At the the RPA on formation and cohesion (on r2SCAN's orbitals) level, CoAsS (Pmn21) shows an E_coh (RPA) of 3.76 eV atom⁻¹. At the r2SCAN level, Pt4Si(010) surface (Pbcm, No. 57) shows an E_vac − E_F of 5.35 eV. At the r2SCAN level, Al9Fe2(111) surface (P2_1/c, No. 14) shows an E_vac − E_F of 4.11 eV. According to HSE06, MoLaN3 (C2/c, No. 15) has a mean atomic volume of 16.3 Å³ per atom. At the G₀W₀@r2SCAN, before the exciton level, AgZnInTe3 (C222) shows a theoretical fundamental gap from G0W0 without electron–hole interaction of 1.05 eV. At the diffusion Monte Carlo on cohesion (with LDA's fixed nodes) level, barium magnesium fluoride (C2/c, No. 15) shows an atomisation energy per atom calculated with diffusion QMC of 5.09 eV atom⁻¹. According to r2SCAN, Fe7Ca2O11 (C2/m, No. 12) has an incompressibility of 179 GPa. At the PBEsol level, AlIn4Ti5 (P4/mmm, No. 123) shows a shear modulus G of 61 GPa and a Young modulus of 155 GPa. According to r2SCAN, ZnK2SiTe4(110) surface (I-42m, No. 121) has a VBM depth below vacuum of 3.31 eV. At the r2SCAN level, NiCrP(210) surface (Pnma, No. 62) shows an E_vac − E_F of 4.69 eV. According to r2SCAN, the (100) surface of Sr2Ru3O8 (C2/m) has a surface energy of 0.90 J m-2. According to r2SCAN, Ca2(O2)F2 (Cmce) has an incompressibility of 99 GPa. According to r2SCAN+DMFT at 600 K with U = 5 eV, paramagnetic, lithium ruthenate (C2/m, No. 12) (u: 5.0, double counting: following, bands: r2scan, kelvin: 600) has a DMFT bandgap E_g in the PM phase of 0.0 eV, a largest long-time local moment (z component, paramagnetic DMFT) of 1.40 Bohr magnetons and a largest instantaneous local magnetic moment along one axis from DMFT of 1.92 Bohr magnetons. In the lab, Li2RuO3 (monoclinic dimerized honeycomb (valence bond crystal), P21/m) shows a band gap of 0.11 eV (single crystal, 300 K, infrared reflectance with Tauc-Lorentz fit). According to G₀W₀@r2SCAN, before the exciton, NbRb7As4 (Pmn2_1, No. 31) has a theoretical fundamental gap from G0W0 without electron–hole interaction of 1.99 eV. According to r2SCAN, RhTi5Sb2(110) surface (I4/mcm, No. 140) has a surface energy of 1.27 J m-2. At the r2SCAN+rVV10 level, CoHfAs (Pnma, No. 62) shows a magnetization M of 0.00 μ_B/atom.